Calculated properties

[PBE0] CSe2 [P42/mnm], at 4 GPa, started as P42/mnm: calculated band gap Eg = 2.53 eV
[HSE] Sc4In3N7 [I4/mmm], at 12 GPa: calculated band gap Eg = 1.43 eV
[MN12-SX] tetragonal VNbO5 [No. 129], -0.75% axial strain in the [100] direction: calculated band gap Eg = 3.12 eV
[HSE] orthorhombic InGa4P2As3 [No. 44], -4.5% isotropic strain within the (001) plane: calculated band gap Eg = 1.55 eV
[GW (G0W0@HSE06)] hexagonal W2MoSe6 [No. 187], -1.5% isotropic strain within the (0001) plane: calculated band gap Eg = 1.66 eV
[r²SCAN] orthorhombic HfV2N [No. 65]: calculated band gap Eg = 0.00 eV
[GGA-PBEsol] rhombohedral BSiAsN4 [No. 146], using the BSiPN4 cell parameters: calculated band gap Eg = 4.25 eV
[HSE06+D3(BJ)] HfTaS2Se2 [C2/m], -0.75% biaxial strain in the (100) plane: calculated band gap Eg = 0.00 eV
[HSE] MoSe2 [C2/m]: calculated band gap Eg = 0.00 eV [observed: MoSe2 (2H, P63/mmc): band gap = 1.08 eV (300 K, photocurrent spectroscopy)]
[HSE06+D3] β-TeO2 [Pbca], -1.6% uniaxial strain along [001]: calculated band gap Eg = 3.43 eV [observed: unstrained TeO2 (Pbca): optical gap = 3.7 eV (optical absorption)]
[r²SCAN] monoclinic SnCd5SeTe5 [No. 8], using the SnGe5SeTe5 cell parameters: calculated band gap Eg = 0.00 eV
[GW (G0W0@PBE)] YNbNi2Sn2 [R3m] (remark: doubtful: the step to a band edge, which was taken from another method's bands, may not hold here): calculated band gap Eg = 0.75 eV
[HSE03] orthorhombic In5AlN3Sb3 [No. 38]: calculated band gap Eg = 0.00 eV
[LDA (VWN)] rhombohedral Na2ZrSeO6 [No. 148]: calculated band gap Eg = 1.97 eV
[MGGAC] Al2TiO5 [Pnnm], +1% biaxial strain in the (010) plane: calculated band gap Eg = 4.52 eV
[LAK] tetragonal La2CoNiCu2Si4 [No. 99]: calculated band gap Eg = 0.00 eV
[rev-vdW-DF2] trigonal MoNb2Se3Te3 [No. 156]: calculated band gap Eg = 0.00 eV
[HSEsol+SOC] trigonal CoPtPd2Si5 [No. 156], -1.5% axial strain in the [0001] direction: calculated band gap Eg = 0.00 eV
[HSE06+D3] rhombohedral C3H12AlN [No. 160], under an applied pressure of 3 GPa: calculated band gap Eg = 6.77 eV
[HSE] cubic MnNbZn4 [No. 216]: calculated band gap Eg = 0.00 eV
[r²SCAN] tetragonal Ba2RuFeO6 [No. 123], P4/mmm atomic arrangement with 67% mixed pairs: calculated band gap Eg = 0.00 eV
[DD-RSH-CAM] trigonal Ca6SO2Cl6 [No. 162]: calculated band gap Eg = 6.89 eV
[HSE06+D3] LaZnGeI [R-3m]: calculated band gap Eg = 0.95 eV
[GGA-PBEsol] hexagonal La3AuGa5 [No. 189]: calculated band gap Eg = 0.00 eV
[HSE12s] Ta2PdSb3 [P-4m2]: calculated band gap Eg = 0.00 eV
[DSH] CaIn2O4 [I4/mmm]: calculated band gap Eg = 2.68 eV [observed: CaIn2O4 (orthorhombic, Pnma): band gap = 3.88 eV (powder, diffuse reflectance)]
[HSE] orthorhombic silver indium telluride (AgInTe2) [No. 29]: calculated band gap Eg = 0.46 eV [observed: AgInTe2 (chalcopyrite, I-42d): band gap = 0.96 eV]
[r2SCANh] Hg5SSeTe3 [R3m], +1.6% biaxial strain in the (0001) plane: calculated band gap Eg = 0.00 eV
[GGA-PBEsol] Rh2O3(II)-type Fe2O3 [Pbcn], -0.75% biaxial strain in the (100) plane: calculated band gap Eg = 0.00 eV [observed: Fe2O3 (hematite, R-3c): band gap = 2.1 eV (n-type)]
[HSE06+D3(BJ)] monoclinic S2I [No. 12]: calculated band gap Eg = 1.55 eV
[vdW-DF-C09] CrPd2Ag6 [C2/m]: calculated band gap Eg = 0.00 eV
[GGA-PBEsol] monoclinic Fe2IrRh3Pt3 [No. 8], +1% isotropic strain within the (010) plane (remark: not the ground state): calculated band gap Eg = 0.00 eV